Simulation summary

Sn2PbIF5 in Cm / r2SCAN+rVV10 / formation energy -2.2 eV/atom
ThAl2CaO6 in Imm2 / HSE06 / formation energy -3.4 eV/atom
NiMnSi in F-43m / GGA-PBE / formation energy -0.2 eV/atom
BiAsO4 (bismuth arsenate) in P2_1/m / r²SCAN / volume 15 Å³/atom [experimental value: BiAsO4 (P21/c): volume 13.35 Å³/atom (diffraction)]
BiGeTe3 in R-3 / LDA / volume 31 Å³/atom
Li4FeN2 (lithium nitridoferrate(II)) in P-1 / r²SCAN / largest atomic moment 2.24 μB / magnetisation 0.00 T
GaIr2Pa in Pmma / r²SCAN / magnetic moment 0.0 μB/atom
elpasolite K2LiScF6 in Fm-3m / r2SCAN0 / volume 13 Å³/atom
Rb2NiO2 in I4/mmm / r²SCAN / density 3.85 g/cm³ / energy above competing phases -40 meV/atom / cohesive energy 3.67 eV/atom
W2N3 (ditungsten trinitride) in P-4m2 / r²SCAN / density 14.04 g/cm³ / cohesive energy 6.40 eV/atom / states at Fermi level 0.438 per eV per atom
UB2O6 (uranyl metaborate) in C2/c / r2SCAN+rVV10 / magnetic moment 0.0 μB/atom
NaSbO in P2_1/m / r²SCAN / magnetic moment 0.0 μB/atom
AlPO4 (aluminum phosphate) in Fddd, compare: structure / RPBE against the same structure / energy in RPBE above the lower structure in its try's report -7 meV per atom
GeO2 (germanium dioxide) in Cmcm / HSE06 / theoretical band gap 3.6 eV [experimental value: GeO2 (rutile, P42/mnm): band gap 4.68 eV (10 K, optical absorption)]
BeIrTa in Pnma / GGA-PBEsol / density 16.10 g/cm³ / states at Fermi level 0.53 per eV per atom
WMnK2O5 in P4mm / r2SCAN+U / volume 14 Å³/atom
Mo2WB2 in Cmmm / r²SCAN / theoretical band gap 0.0 eV
VOsNa2O6 in C2/m / r2SCAN+U / magnetic moment 0.0 μB/atom
FeCs3Cl4F2 in P4/mmm / r2SCAN+U+rVV10 / density 3.94 g/cm³
Cr2GaAsO8 in Imm2 / r²SCAN / largest atomic moment 1.77 μB / magnetisation 0.41 T / size of the spin polarisation at Fermi level 100 % / lead of parallel spins over the best other order 25 meV per magnetic atom
HfMg2Se4 in Cmmm / r²SCAN / volume 23 Å³/atom
MoLiO3 in P-1 / r²SCAN / density 4.76 g/cm³ / cohesive energy 5.27 eV/atom / states at Fermi level 0.106 per eV per atom
CsThBr3ClF in Pnma / r2SCAN+rVV10 / formation energy -2.5 eV/atom
Rb2Te2 in Cmmm / HSE06 / theoretical band gap 0.7 eV